[rigid-ion Morse (force field)] Zn2NiO3 [P-3m1]: volume = 9.1 Å³ per atom
[DFT (PBEsol)] TaPtSi [F-43m]: volume = 17.5 Å³ per atom
[PET-MAD-S 1.6 (machine-learned potential)] vaesite (NiS₂): volume = 14.7 Å³ per atom [lab value: volume = 15.33 Å³/atom (diffraction)]
[DFT (PBEsol)] Ta₂Nb₂V₂C₅N [Pm], +1% biaxial strain in the (001) plane: volume = 11.0 Å³ per atom
[PBE+D3(BJ)] Sc₆TeSe₅ [P3m1]: volume = 22.5 Å³ per atom
[PET-OMAD-S (machine-learned potential)] Au₂Ag₃Pd₃In₂ [Pm], Pm order with 58% unlike pairs: volume = 17.0 Å³ per atom
[SevenNet-0 (machine-learned potential)] NbWRh3Co3 [P-4m2]: volume = 13.5 Å³ per atom
[DFT (PBEsol)] In₃PAs₂ [I4̄m2], +1.5% biaxial strain in the (001) plane: volume = 27.6 Å³ per atom
[SevenNet-l3i5 (machine-learned potential)] SiGe [Pmma]: volume = 21.9 Å³ per atom
[DFT (PBEsol)] InSr₂NbO₆ [P4/mmm]: volume = 13.7 Å³ per atom [lab value: InSr2NbO6 (P21/c): volume = 13.36 Å³/atom (diffraction)]
[PBE+D3(BJ)] ordered Sb₂Se₀.₅Te₂.₅ [Cm]: volume = 30.2 Å³ per atom
[LAK] SnSi₂Ge₃ [Cc]: volume = 24.6 Å³ per atom